OsGe [#198], constrained to the OsSi lattice
functional: PET-MAD-S 1.6 (machine-learned potential)
remark: without LO-TO splitting
ω<sub>max</sub>(Γ): 334 cm-1

GeSi3 [C2]
functional: PBEsol
remark: without LO-TO splitting
ω<sub>max</sub>(Γ): 514 cm-1
observed: Si0.75Ge0.25 (diamond-type random alloy, Fd-3m): highest zone-centre phonon = 502 cm⁻¹ (film, 300 K, Raman scattering)

Al<sub>2</sub>BN<sub>3</sub>, 2D form, strained +1% along both in-plane axes
functional: PBE+D3
remark: without LO-TO splitting
ω<sub>max</sub>(Γ): 1078 cm-1

MgSnCSe [#160]
functional: MACE-MPA-0 (machine-learned potential)
remark: without LO-TO splitting
ω<sub>max</sub>(Γ): 584 cm-1

HgAl<sub>3</sub> [#187]
functional: WC
remark: without LO-TO splitting
ω<sub>max</sub>(Γ): 326 cm-1

Mo<sub>2</sub>Se<sub>3</sub>Te [#156], [11-20] axis strained uniaxially by -0.5%
functional: MACE-MPA-0+D3(BJ) (machine-learned potential)
remark: without LO-TO splitting
ω<sub>max</sub>(Γ): 330 cm-1

AuPdSn<sub>2</sub> [#156]
functional: PET-OMat-S (machine-learned potential)
remark: without LO-TO splitting
ω<sub>max</sub>(Γ): 191 cm-1

CsNSe [#38]
functional: PBEsol
remark: without LO-TO splitting
ω<sub>max</sub>(Γ): 858 cm-1

ZnCdTe<sub>2</sub> [#115], +3.6% biaxial strain parallel to (001)
functional: bond-order (force field)
remark: without LO-TO splitting
ω<sub>max</sub>(Γ): 229 cm-1

PtNi3Ge2Si2 [Pm]
functional: SevenNet-l3i5 (machine-learned potential)
remark: without LO-TO splitting
ω<sub>max</sub>(Γ): 373 cm-1

calcite-type InBO<sub>3</sub>
functional: PBE
remark: without LO-TO splitting
ω<sub>max</sub>(Γ): 1195 cm-1

Cu2O [Pn-3m]
functional: PBEsol
remark: without LO-TO splitting
ω<sub>max</sub>(Γ): 656 cm-1
observed: highest zone-centre phonon = 605 cm⁻¹ (cuprite, single crystal, infrared reflectance with Kramers-Kronig transformation)

Ta<sub>6</sub>CN<sub>2</sub> [#12]
functional: PET-OMat-S (machine-learned potential)
remark: without LO-TO splitting
ω<sub>max</sub>(Γ): 641 cm-1

Mg<sub>2</sub>Mn<sub>4</sub>S<sub>5</sub>Se [#156]
functional: MACE-MPA-0 (machine-learned potential)
remark: without LO-TO splitting
ω<sub>max</sub>(Γ): 332 cm-1

Ta<sub>2</sub>I [#12]
functional: PBEsol
remark: without LO-TO splitting
ω<sub>max</sub>(Γ): 181 cm-1

BiSbSe<sub>2</sub>Te, 2D form, strained +1% along both in-plane axes
functional: PBE
remark: without LO-TO splitting
ω<sub>max</sub>(Γ): 175 cm-1